formula, symmetry, system, method, remark, result, measured
Mn₃Co₄Al(102), "I4/mmm, no. 139", -, r2SCAN, -, workfunction 4.01 eV, -
Sr₃Sc₂O₅I₂, "I4/mmm, no. 139", -, HSE06+D3, -, formation energy -3.10 eV/atom, -
LuWN₂(103), "Pnma, no. 62", -, r2SCAN+rVV10, -, workfunction 4.05 eV, -
Au₂O₃ (gold sesquioxide), "Fdd2, no. 43", spin-paired calculation, r2SCAN0, -, formation energy 0.01 eV/atom, Au2O3 (Fdd2): formation enthalpy = -13 kJ/mol
Li2PdGa, F-43m, -, "r2SCAN, with independent particles", -, thin-film extinction coefficient (k) at λ = 193 nm 1.46; optical constant n of the film at a wavelength of 193 nm 1.06, -
CuMg2AlS4, I-42m, "temperature: 300, mass of: Cu, mass: 24.3", "Boltzmann equation in r2SCAN, with Cu's mass set to 24.3", -, "directionally averaged κL at 300 K from the r2SCAN phonon BTE with one element's mass altered 10.57 W/(m K); largest principal value of the r2SCAN BTE lattice thermal conductivity tensor at 300 K with the mass of one element artificially altered 10.58 W/(m K); r2SCAN BTE phonon thermal conductivity κph in the direction of poorest heat conduction at 300 K, with one element assigned a different mass 10.57 W/(m K); r2SCAN-BTE phonon thermal conductivity anisotropy factor (highest/lowest direction) at 300 K after changing the atomic mass of one element 1.00; orientationally averaged lattice thermal conductivity κl at 300 K with monoisotopic elements and mass substitution on one species (Peierls–Boltzmann equation, r2SCAN) 10.67 W/(m K); average phonon linewidth-to-frequency ratio at 300 K from the r2SCAN Boltzmann transport equation with the mass of one element modified 1.84 %", -
Cd5Se4S, Imm2, -, HSE06, -, calculated direct gap Eg^dir 1.58 eV; calculated band gap with SOC 1.48 eV, -
RbUO₃, "Pm-3m, no. 221", -, r2SCAN+U, -, calculated direct gap Eg^dir 2.44 eV, -
Rh₄ZnSi₂(100), "C2/m, no. 12", -, r2SCAN, -, workfunction 4.58 eV, -
Sr2Sc2(B2O5)(BO3)2, P-1, -, r2SCAN, -, magnetization M 0.00 μB/atom, -
Li₃Ta₄O₁₂, "P1, no. 1", -, "r2SCAN, with HSE06's ε∞", -, static k value 42.4, -
MgBeSi₂P₄(102), "I-4, no. 82", -, r2SCAN, -, E_surf 0.98 J m-2, -
ZnZrNb2O8, P2, -, r2SCAN+rVV10, -, formation energy -2.95 eV/atom, -
Sc₅AsSe₅(101), "C2/m, no. 12", -, r2SCAN, -, workfunction 3.62 eV, -
MgZnS2, Pmn21, -, r2SCAN, -, calculated VBM–CBM gap 3.28 eV, -
NbSb, "Cmcm, no. 63", -, "Eliashberg theory (on r2SCAN's linear response, with PBEsol's spin-orbit correction)", -, "r2SCAN λ⟨ω²⟩ with spin-orbit correction where applied 142 meV²; logarithmic average phonon frequency ω_log in r2SCAN, including any spin-orbit correction 15.5 meV", -
Pd₃Ag₈, "C2/m, no. 12", -, r2SCAN, -, magnetization M 0.00 μB/atom, -
CaBe2Ge2-type PrNi₂As₂, -, -, r2SCAN, -, K0 127 GPa, -
V₃C, "C222₁, no. 20", start: r²SCAN, G₀W₀@r2SCAN, -, hot-electron lifetime at 2 eV (G0W0) 5.6 fs; single-shot GW inelastic MFP of excited electrons at 2 eV 0.8 nm; τh at 2 eV (G₀W₀) 4.2 fs; G0W0 hole inelastic mean free path at 2 eV 0.6 nm; single-shot GW inelastic MFP of excited electrons at 5 eV 0.2 nm, -
La₃YSc₄O₁₂, "Pm, no. 6", -, r2SCAN, -, G 86 GPa; tensile modulus 220 GPa, -
Sc₃TiO₆(21-31), "R-3, no. 148", -, r2SCAN, may be polar, E_surf 1.37 J m-2, -
Ba₅Si₈O₂₁, "C2/c, no. 15", temperature: 300, "PET-MAD, anharmonic (SCPH), at 300 K, on a structure that the potential relaxed and DFT didn't", -, MLIP-based SCPH volume V at T = 300 K 15.93 Å³/atom, volume = 15.52 Å³/atom (diffraction)
RbHI2, I4/mcm, -, Boltzmann equation in r2SCAN, -, mean relative phonon linewidth at 300 K (r2SCAN) 14.5 %, -
Sc5SbSe5, C2/m, -, "the Boltzmann equation for a metal (r2SCAN, scaled by Ziman's formula, with PBEsol's spin-orbit correction)", -, "electrical resistivity due to phonon scattering at 77 K in the Ziman approximation, using r2SCAN with any correction for spin-orbit interaction 4.81 μΩ cm", -